First-principles data

Task: estimate the DFT-r2SCAN result for Al2Ir (I41/amd).
Answer: volume 15.5 Å³ per atom

Task: estimate the rev-vdW-DF2 result for AsTe (C2/c) (at p = 3 GPa).
Answer: volume 26.6 Å³ per atom

Q: What does DFT-r2SCAN give for Pb3CdSe4 (P4/mmm)?
A: The volume is 28.1 Å³ per atom.

Task: estimate the DFT-r2SCAN result for Sc2IrAgAl4 (Amm2).
Answer: volume 17.5 Å³ per atom

Experiment gives MnCo2Si (Fm-3m) a volume of 11.09 Å³/atom (diffraction).
Task: estimate the DFT (LDA) result for Heusler MnCo2Si.
Answer: volume 10.5 Å³ per atom

Task: estimate the CHGNet 0.3.0 (machine-learned potential) result for W3MoO12 (Pmm2) (at p = 4 GPa).
Answer: volume 14.1 Å³ per atom

Task: estimate the DFT-PBEsol result for CrPt5 (Pm) (+1.2% [010] uniaxial strain).
Answer: volume 14.8 Å³ per atom

Q: What does DFT-HSE06 give for FeIrPtGa (F-43m)?
A: The volume is 14.1 Å³ per atom.

Q: What does DFT-HSE06 give for Y3RuPb3Ge2 (P-62m)?
A: The volume is 23.6 Å³ per atom.

Task: estimate the MACE-MPA-0 (machine-learned potential) result for Gd2Li2In (P4/mbm).
Answer: volume 24.3 Å³ per atom

When ZnS (8-layer polytype, P63mc) at ambient pressure is measured, the volume is 19.71 Å³/atom (diffraction).
Task: estimate the DFT-r2SCAN result for ZnS (zinc monosulfide) (P63mc) (at p = 2.5 GPa).
Answer: volume 19.0 Å³ per atom

Task: estimate the optPBE-vdW result for GdPd2Si2 (I4/mmm) (-3% [001] uniaxial strain).
Answer: volume 17.6 Å³ per atom

Task: estimate the DFT-PBEsol result for Sn4ZnTe5 (I4/mmm).
Answer: volume 29.5 Å³ per atom

Q: What does PET-OMAD-S (machine-learned potential) give for Mg5Zn (Amm2) (+3% biaxial strain in the (100) plane)?
A: The volume is 21.5 Å³ per atom.

Task: estimate the PET-OMat-S (machine-learned potential) result for Hf2IrPdSi2 (Pmc21).
Answer: volume 16.1 Å³ per atom

Task: estimate the DFT-PBEsol result for BeCd3S4 (I-42m) (-1% [110] uniaxial strain).
Answer: volume 21.4 Å³ per atom

Task: estimate the DFT-PBEsol result for CsSbH (C2/m).
Answer: volume 32.4 Å³ per atom

Task: estimate the DFT-r2SCAN result for V2WSi6 (C222).
Answer: volume 12.8 Å³ per atom

Q: What does OFR2 give for Re3Si (Pm-3n)?
A: The volume is 14.1 Å³ per atom.

Task: estimate the DFT-PBEsol result for RuNi4Al5 (P4/mmm) (+1.5% [001] uniaxial strain).
Answer: volume 12.1 Å³ per atom

Task: estimate the PET-OMAD-S+D3(BJ) (machine-learned potential) result for BaSrCa4P2As2 (I4mm).
Answer: volume 32.8 Å³ per atom

Q: What does vdW-DF3-opt2 give for In4Al2N5Sb (P3m1)?
A: The volume is 16.3 Å³ per atom.

Q: What does PET-OMat-S (machine-learned potential) give for U2CoS5 (C2/c)?
A: The volume is 18.7 Å³ per atom.

Q: What does DFT-PBEsol give for Ba2HfZrSb4 (P2/m)?
A: The volume is 31.0 Å³ per atom.

Q: What does r2SCAN+D3(BJ) give for C6H5FN2 (P-1) (at p = 6 GPa)?
A: The volume is 7.9 Å³ per atom.

Task: estimate the DFT-PBEsol result for Rh10TiGe5 (Pm).
Answer: volume 13.8 Å³ per atom

Q: What does HISS+SOC give for SrCaP4 (C2)?
A: The volume is 22.8 Å³ per atom.

As measured, S (Pnnm) has a volume of 26.05 Å³/atom (diffraction).
Task: estimate the r2SCAN+D3(BJ) result for cyclododecasulfur (elemental sulfur).
Answer: volume 25.5 Å³ per atom

Task: estimate the DFT-PBEsol result for ZrTaSi3C5 (Cm).
Answer: volume 12.1 Å³ per atom

Task: estimate the PET-OMat-S (machine-learned potential) result for Hf2TiW3C2 (P3m1) (+1.5% biaxial strain in the (0001) plane).
Answer: volume 15.3 Å³ per atom

Q: What does r2SCAN+D3(BJ) give for Cd3HgSe4 (Pm-3m)?
A: The volume is 22.8 Å³ per atom.

Task: estimate the DFT-r2SCAN result for Hf6CuAuAl4 (I4/mmm).
Answer: volume 18.3 Å³ per atom